When hexagonal vanadium diboride is calculated with DFT (PBEsol), the mean atomic volume is 7.7 A^3/atom. In the lab, VB2 (P6/mmm) shows a volume of 7.82 Å³/atom (diffraction).